Simulation summary

Formula; Space group; Case; Theory; Remark; Result; measured
SrAg4P2; R-3m; -; PBEsol; -; "second-order elastic constant C33 104.2 GPa; second-order elastic constant C44 25.76 GPa; polycrystalline Poisson's ratio ν (Hill average) 0.356; longitudinal sound velocity v_l (polycrystalline) 3.919 km/s; shear sound speed (polycrystalline) 1.853 km/s; Debye temperature Θ_D from the average sound velocity 232.5 K"; -
K2CsI2Br; Immm, #71; -; PET-OMat-S (machine-learned potential); -; softest optical mode frequency at q = 0 (negative if unstable) 37.32 cm^-1; -
Sc3S2; R-3m, #166; ε_[0001] = +2.4%, uniaxial; PBEsol; -; "DOS within ~0.2 eV of E_F 0.958 states/eV per atom; Drude ħω_p (rms average over x, y and z) 2.451 eV; ħω_p,ab 2.214 eV; free-carrier plasma energy in the c direction 2.865 eV; directionally averaged resistivity–mean free path product 19.20 10⁻¹⁶ Ω m²; basal-plane ρλ 22.02 10⁻¹⁶ Ω m²"; -
ZrS3; P21/m, #11; -; rev-vdW-DF2; -; V/N 21 A^3/atom; -
Cd2OS; P3m1, #156; -; r2SCANh; -; calculated band gap 0.5 eV; -
V5Ni; P2/m, #10; +1.5% biaxial strain parallel to (001), zero out-of-plane strain; PBEsol; doubtful: it relaxed to a cell whose proportions differ from the given one's by over 8%; softest optical mode frequency at q = 0 (negative if unstable) 137.9 cm^-1; -
Ca4Ag; I4/m; -; PBEsol; -; calculated band gap 0.0 eV; -
CrPt5; P-62m; -; HSE06; not the ground state; "DOS within ~0.2 eV of E_F 0.604 states/eV per atom; spin polarisation in the vicinity of the Fermi level 35.69 %; maximum site-projected spin moment 3.495 μ_B"; -
CdSbI; P21/m; -; HSE06+D3(BJ); -; V/N 37 A^3/atom; -
ScPtPd2; P4/mmm, #123; -; PET-OMat-S (machine-learned potential); -; V/N 16 A^3/atom; -
LaPdGe2Si; I4mm, #107; -; PET-MAD-S 1.6 (machine-learned potential); -; formation energy from the elements -0.7 eV/atom; -
ZnO; P3m1, #156; -; SevenNet-0 (machine-learned potential); -; V/N 12 A^3/atom; ZnO (P63mc): volume = 11.90 Å³/atom (293 K, diffraction)
LaAuAl; Imm2; on the lattice of LaZnAl; HSE06; -; DOS within ~0.4 eV of E_F 0.486 states/eV per atom; -
Ir2CoNiCu2Al6; I4mm, #107; -; LAK; -; DOS within ~0.4 eV of E_F 0.282 states/eV per atom; -
TaMoW2; P2/m, #10; -; SevenNet-0 (machine-learned potential); -; V/N 17 A^3/atom; -
NaYSSe; R3m; -; PET-OMat-S (machine-learned potential); -; "softest optical mode frequency at q = 0 (negative if unstable) 113.7 cm^-1; mean phonon thermal conductivity κ_ph at a temperature of 300 K 2.979 W/m-K; κ_L perpendicular to c at 300 K 3.865 W/m-K; lattice thermal conductivity parallel to c (300 K) 1.209 W/m-K; lattice thermal conductivity (κ_xx + κ_yy + κ_zz)/3 at 300 K with one isotope per element 3.009 W/m-K"; -